NaScHf2O6 (I-42m) | GLLB-SC | computed energy gap: 6.0 eV
trigonal Si3Ge2Sn (P3m1), uniaxial [0001] strain of -0.5% | PBEsol | computed energy gap: 0.0 eV
tetragonal Ba2TiPbO6 (I4/m), fixed Ba2ZrPbO6 cell | HSE06 | computed energy gap: 2.2 eV
A15-type V3Ge, uniaxial [001] strain of +1.5% | LDA | computed energy gap: 0.0 eV; vs expt.: unstrained V3Ge (Pm-3n): band gap = 0 eV (a metal, no gap)
rock-salt lead monoselenide | MS2 | computed energy gap: 0.4 eV; vs expt.: band gap = 0.27 eV (powder, diffuse reflectance)
trigonal ZnSiPAs (P3m1) | PBEsol | computed energy gap: 0.0 eV
tetragonal KLaZr2O6 (I-42m), -3.6% (001) biaxial strain | HSE06@PBE (remark: doubtful: the pseudopotential, basis or grid may have caused an error) | computed energy gap: 6.0 eV
rhombohedral InGaNSb (R3m) | TPSS | computed energy gap: 0.0 eV
niobium iron antimonide half-Heusler | GW (G₀W₀@LDA) | computed energy gap: 0.3 eV; vs expt.: band gap = 0.41 eV (room-temperature FTIR reflectance)
tetragonal Sr2TiRuO6 (P4/mmm), at 4 gigapascals | PBEsol | computed energy gap: 0.0 eV
rhombohedral V4NbN5 (R-3m) | PBE | computed energy gap: 0.0 eV
hexagonal B2NP (P-6m2) | PBE0@PBE | computed energy gap: 1.3 eV